{"compound": "Ni2P", "space_group": "P-62m", "method": "PBE+D3", "spin moment of Ni [μB]": 0.00}
{"compound": "hexagonal PtPb", "method": "HSE06", "volume [Å³/atom]": 22.0, "measured": "volume = 21.49 Å³/atom (diffraction)"}
{"compound": "spinel HgCr2S4", "method": "LDA", "remark": "in its own antiferromagnetic order", "net magnetic moment [μB/atom]": 0.00, "measured": "saturation moment per atom = 0.764 μB (spinel)"}
{"compound": "brunogeierite (Fe2GeO4)", "method": "r2SCAN0", "calculated band gap [eV]": 3.34, "measured": "optical gap = 2.3 eV (spinel, single crystal, approximate, optical absorption edge)"}